{"compound": "orthorhombic Hf5Ru6Ta", "space_group": "Immm, orthorhombic", "system": "(001)-oriented surface, 20.3-Å-thick slab", "method": "PET-MAD-S 1.6 (machine-learned potential)", "surface energy γ [J m⁻²]": 2.33}
{"compound": "tetragonal GaGeNb4", "space_group": "P4/mcc, tetragonal", "method": "DFT-HSE06", "remark": "doubtful: it includes the strain energy of another functional's geometry", "ΔHf [eV/atom]": -0.42}
{"compound": "tetragonal Al2Ga5Sb7", "space_group": "I-4m2, tetragonal", "system": "Sn substituting for Sb (Sn_Sb) (site 4 of 4), Sn doping level: 7.14%", "method": "DFT-r2SCAN", "remark": "doubtful", "total magnetization of the cell [μ_B]": 0.407, "maximum site-projected spin moment [μ_B]": 0.066}
{"compound": "monoclinic Pd5Sn", "space_group": "C2/m, monoclinic", "system": "(110)-oriented surface, 10.8-Å-thick slab", "method": "DFT-HSE06", "remark": "doubtful: it includes the strain energy of another functional's geometry", "surface energy γ [J m⁻²]": 1.44}
{"compound": "Y4AgZn", "space_group": "P4/mmm", "system": "neutral Y vacancy (next to 4 Zn), 24-atom cell, from the pure elements", "method": "DFT-r2SCAN", "formation enthalpy [eV]": 1.98}
{"compound": "orthorhombic Cd2S2Se3Zn3", "space_group": "Imm2, orthorhombic", "system": "Ga substituting for Zn (Ga_Zn) (next to 2 S and 2 Se), 1-in-9 replacement", "method": "DFT-PBEsol", "substitution energy E_sub [eV]": 1.28}
{"compound": "zinc-blende BeSe", "space_group": "F-43m", "method": "SCAN", "calculated band gap Eg [eV]": 3.12, "expt.": "band gap 4.3 eV (adamantine, 300 K)"}
{"compound": "tetragonal Ge3Sr5", "space_group": "I4/mcm, tetragonal", "method": "DFT-r2SCAN", "lattice parameter a [angstrom]": 8.153, "c-axis length [angstrom]": 15.82, "expt.": "a = 8.134, c = 15.771 Å (298 K, diffraction)"}
{"compound": "tetragonal NTa", "space_group": "I41md, tetragonal", "system": "(110)-oriented surface, 17.4-Å-thick slab", "method": "DFT (LDA)", "E_vac − E_CBM [eV]": 3.09}
{"compound": "orthorhombic Ba2S3Sr", "space_group": "Immm, orthorhombic", "method": "DFT-PBEsol", "lowest ω_opt(Γ) (< 0 if imaginary) [cm-1]": 78.32}
{"compound": "monoclinic MoNb8V2", "space_group": "C2/m, monoclinic", "system": "(001)-oriented surface, 10.6-Å-thick slab", "method": "DFT-r2SCAN", "surface energy γ [J m⁻²]": 2.66}
{"compound": "tetragonal BaMg2P2", "space_group": "I4/mmm, tetragonal", "system": "neutral antisite Mg on the P sublattice (Mg_P), 45-site supercell, all Δμ = 0 relative to the elemental phases", "method": "DFT-r2SCAN", "formation enthalpy [eV]": 4.63}
{"compound": "orthorhombic Ru2Si", "space_group": "Pnma, orthorhombic", "method": "DFT-r2SCAN", "ΔHf [eV/atom]": -0.40}
{"compound": "tetragonal Rh2Ru", "space_group": "I4/mmm, tetragonal", "method": "DFT-HSE06", "remark": "doubtful: it includes the strain energy of another functional's geometry", "ΔHf [eV/atom]": 0.00}
{"compound": "monoclinic K2SbScTe4", "space_group": "P2/m, monoclinic", "system": "neutral antisite Sb on the Sc sublattice (Sb_Sc), 32 atoms per supercell", "method": "DFT-HSE06", "calculated widest band gap in the vicinity of the Fermi level [eV]": 1.693, "calculated energy separation between the highest filled and lowest empty states [eV]": 1.693}
{"compound": "monoclinic CdTe3Zn2", "space_group": "Cc, monoclinic", "system": "Cu substituting for Cd (Cu_Cd), 1-in-6 replacement", "method": "r²SCAN+D3(BJ)-ATM", "calculated widest band gap in the vicinity of the Fermi level [eV]": 1.487, "calculated energy separation between the highest filled and lowest empty states [eV]": 0.000}
{"compound": "marcasite-type Bi2Pt", "system": "(001)-oriented surface, 10.4-Å-thick slab", "method": "DFT-r2SCAN", "work function φ [eV]": 4.47}
{"compound": "monoclinic Al4As5In4Sb3", "space_group": "Cm, monoclinic", "system": "P substituting for As (P_As) (site 3 of 5), 1-in-10 replacement", "method": "r²SCAN+rVV10", "remark": "doubtful: it includes the strain energy of another functional's geometry", "substitution energy E_sub [eV]": -0.02}
{"compound": "Ga5InSe5Te", "system": "neutral Ga vacancy defect (v_Ga) (site 4 of 5) in a sheet, 36 atoms per supercell", "method": "DFT-PBEsol", "remark": "doubtful", "work function φ [eV]": 5.36}
{"compound": "pyroxene CoGe2O6Sr", "system": "(001)-oriented surface, 5.3-Å-thick slab", "method": "DFT-HSE06", "average nearest-neighbor distance ⟨dNN⟩ [angstrom]": 1.821, "film thickness measured between the outermost atomic centers [angstrom]": 4.656, "minimum distance between any two atoms [angstrom]": 1.699}
{"compound": "tetragonal LaNbOP", "space_group": "P4/nmm, tetragonal", "system": "(100)-oriented surface, 6.0-Å-thick slab", "method": "DFT-r2SCAN", "work function φ [eV]": 3.25}
{"compound": "orthorhombic AlGa3Hf3Tl5", "space_group": "F222, orthorhombic", "method": "SevenNet-0 (machine-learned potential)", "ΔHf [eV/atom]": 0.05}
{"compound": "tetragonal Ca2Pt4Si3Sn", "space_group": "P-4m2, tetragonal", "system": "neutral Ca vacancy defect (v_Ca), 30 atoms per supercell", "method": "DFT-PBEsol", "density of states N(E) averaged over approximately EF ± 0.4 eV [states/eV per atom]": 0.462}
{"compound": "trigonal Nb2Pt3S8Se2", "space_group": "P-3m1, trigonal", "system": "As substituting for Se (As_Se), 1-in-6 replacement", "method": "OFR2", "remark": "doubtful: it includes the strain energy of another functional's geometry", "substitution energy E_sub [eV]": 0.70}